r²SCAN+rVV10 predicts that SrSnP [#129] has a formation energy from the elements of -0.89 eV atom⁻¹. optB88-vdW predicts that Mg6Pd2Al [#164] (remark: doubtful: it includes the strain energy of another functional's geometry) has a formation energy from the elements of -0.33 eV atom⁻¹. DFT-LDA predicts that CaC2N2Se2 [#15] has a formation energy from the elements of -0.34 eV atom⁻¹. DD-RSH-CAM predicts that CuInGeS4 [I-4] (+2% biaxial strain in the (100) plane) has a calculated VBM–CBM gap of 2.83 eV. HSE06 hybrid DFT gives CsRbLi4BiSb [Pmm2] (at 8 GPa) a lattice parameter a of 4.517 Å, a b lattice parameter of 6.898 Å, a unit-cell edge length c of 6.107 Å, a D_calc of 5.033 g/cc, an average nearest-neighbour interatomic distance of 2.800 Å and a shortest Rb–neighbor distance in the first coordination shell of 3.246 Å. TM gives Mg2ZnCu2O5 [#44] (remark: doubtful: the cell isn't fully relaxed) a calculated VBM–CBM gap of 0.00 eV. OFR2 predicts that VWTaRu [#216] (remark: doubtful) has an average Fermi velocity of 3.026 10⁵ m/s. MACE-MPA-0 (machine-learned potential) predicts that InAlO3 [#11] has an incompressibility of 128 GPa. DFT (PBEsol) predicts that NbNiGe [#139] has a lowest zone-center optical phonon frequency (negative if imaginary) of 121.2 1/cm, a phonon resistivity ρph perpendicular to c at T = 300 K of 47.55 micro-ohm cm, a phonon resistivity ρph parallel to c at T = 300 K of 25.11 micro-ohm cm, an electron-phonon coupling constant λ of 0.251 and an electron MFP at 300 K of 4.580 nm. DFT-LDA gives ordered Ga0.75Al0.25N [#215] (+2.4% biaxial strain in (001), no Poisson relaxation) a calculated VBM–CBM gap of 2.06 eV. When Ga0.75Al0.25N (alloy, P63mc) is measured, the band gap is 3.95 eV (film, 106 nm, 300 K, spectroscopic ellipsometry). PET-OMAD-S (machine-learned potential) predicts that KIrO2 [#194] has a lowest zone-center optical phonon frequency (negative if imaginary) of 49.20 1/cm, a lattice thermal conductivity (κxx + κyy + κzz)/3 at 300 K of 30.52 W/m·K, a basal-plane (⊥ c) lattice thermal conductivity at T = 300 K of 43.81 W/m·K, a lattice thermal conductivity parallel to c (300 K) of 3.956 W/m·K and a mean κ_lat of the monoisotopic crystal at T = 300 K of 31.64 W/m·K. DFT-LDA gives wurtzite InSb [P63mc] (-0.75% uniaxial strain along [0001]) (remark: without LO-TO splitting) a highest optical phonon frequency at Γ of 183 1/cm. Experimentally, unstrained InSb (zinc blende, F-43m) has a highest zone-centre phonon of 180 cm⁻¹ (Raman spectroscopy).